{"compound": "FeO", "space_group": "Fm-3m", "system": "started as rocksalt", "method": "BLYP", "total magnetic moment per atom [μB per atom]": 2.00}
{"compound": "B₂Cs₃O₁₂V₃", "space_group": "P6̄2m", "method": "PBE+U", "V/N [Å³/atom]": 12.9}
{"compound": "Sr2PdZnSi6", "space_group": "Cm", "system": "at 5 GPa", "method": "GGA-PBE", "V/N [Å³/atom]": 18.1}
{"compound": "MoS₂", "system": "ultrathin sheet, +2% biaxial strain in its plane", "method": "GGA-PBE", "E_strained − E_unstrained [meV atom⁻¹]": 11.24, "avg. in-plane σ2D (tension > 0) [N/m]": 3.051}
{"compound": "AlHf₄N₃", "space_group": "P6₃/mmc", "method": "GGA-PBEsol", "remark": "doubtful: it includes the strain energy of another functional's geometry", "ΔHf [eV per atom]": -1.75}
{"compound": "CuGa₂InO₄", "space_group": "P6̄m2", "method": "GGA-PBE", "wavenumber of the lowest-lying optical phonon at the Brillouin zone centre (negative if imaginary) [cm-1]": 47.73}
{"compound": "KInSn2O6", "space_group": "I-42m", "system": "at 4 GPa", "method": "LAK", "theoretical band-gap energy [eV]": 1.25}
{"compound": "O₂TeY₂", "space_group": "I4/mmm", "method": "PBE0", "theoretical smallest valence-to-conduction band gap at the same k-point [eV]": 3.789}
{"compound": "zincblende GaN", "method": "Tersoff (force field)", "V/N [Å³/atom]": 11.4, "lab value": "GaN (P63mc): volume 11.52 Å³/atom (diffraction)"}
{"compound": "Co₃Ni₂Pd", "space_group": "P3̄m1", "method": "rev-vdW-DF2", "total magnetic moment per atom [μB per atom]": 1.08}
{"compound": "PtIrSi", "space_group": "F-43m", "method": "GGA-PBE", "density of states within about 0.2 eV of the Fermi energy [states/eV per atom]": 0.290, "average Fermi velocity [10⁵ m/s]": 10.63}
{"compound": "Mg₃SSe₅Zn₃", "space_group": "Cm", "system": "+2.25% biaxial strain in the (001) plane, other dimensions held", "method": "PET-OMAD-S (machine-learned potential)", "E_strained − E_unstrained [meV atom⁻¹]": 8.948, "average in-plane stress (tensile positive) [GPa]": 2.566}
{"compound": "N₃NbTa₂", "space_group": "P6̄m2", "method": "PET-OMat-S (machine-learned potential)", "Hill-averaged shear modulus GH [GPa]": 179.3, "VRH Young's modulus [GPa]": 452.6, "energy relative to the P63/mmc ordering [meV atom⁻¹]": 3.334}
{"compound": "Hg₂S₃Se₂Zn₃", "space_group": "R3m", "method": "LDA", "V/N [Å³/atom]": 22.2}
{"compound": "S₂W", "space_group": "P6₃/mmc", "system": "+1.2% biaxial strain in the (0001) plane", "method": "GFN1-xTB (tight binding)", "V/N [Å³/atom]": 17.4, "lab value": "unstrained S2W (P63/mmc): volume 17.68 Å³/atom (diffraction)"}
{"compound": "MoSe₄W", "space_group": "Pmma", "method": "PBE+D3(BJ)", "wavenumber of the lowest-lying optical phonon at the Brillouin zone centre (negative if imaginary) [cm-1]": 27.91}